Calculated properties

* Bi₃La₃SeTe₂Y₃ [Cm], under 2 GPa: DFT (PBEsol) V/N 29.7 Å³/atom
* F₆Rb₂Zn [Fm3̄m]: r²SCAN+SOC V/N 16.6 Å³/atom
* Cu₂GeTe₃ [Imm2], -0.75% uniaxial strain parallel to [001]: r²SCAN+SOC V/N 26.8 Å³/atom
* AgSeTl [Pnma]: DFT (r2SCAN) V/N 24.8 Å³/atom [lab value: volume = 25.11 Å³/atom (diffraction)]
* HIOZr [R3̄m]: PET-OMAD-S+D3(BJ) (machine-learned potential) V/N 14.8 Å³/atom
* LaNiAuGa [R3m]: hybrid DFT (HSE06) V/N 20.5 Å³/atom
* hexagonal close-packed Sr: vdW-DF-cx V/N 48.0 Å³/atom [lab value: Sr (Fm-3m): volume = 56.32 Å³/atom (diffraction)]
* MoS₆SnW [Cm], +1% uniaxial strain parallel to [010]: MACE-MPA-0+D3(BJ) (machine-learned potential) V/N 19.6 Å³/atom
* D019 Co₃Mo: HSE12s (remark: doubtful) V/N 14.6 Å³/atom [lab value: volume = 11.69 Å³/atom (diffraction)]
* CdGeO₄SnZn [Pm]: MACE-MPA-0 (machine-learned potential) V/N 16.2 Å³/atom
* tetragonal O₃W [P4/ncc], -1.5% uniaxial strain parallel to [110]: DFT (r2SCAN) V/N 13.3 Å³/atom [lab value: unstrained O3W (P4/ncc): volume = 13.74 Å³/atom (diffraction)]
* AcCs₂LaOS₃ [Pm]: MACE-MPA-0+D3(BJ) (machine-learned potential) V/N 30.6 Å³/atom
* ordered NbGe₀.₇₅Sn₀.₂₅ [Pm]: DFT (LDA) V/N 18.6 Å³/atom
* Be₂Cd₂SeTe₃ [Fmm2]: DFT (PBEsol) V/N 26.2 Å³/atom
* AsBa₂Cs₂Sb [P4mm], under 2 GPa: DFT (LDA) V/N 40.1 Å³/atom
* Rb2AgAlCl6 [Fm-3m]: DFT (r2SCAN) V/N 25.7 Å³/atom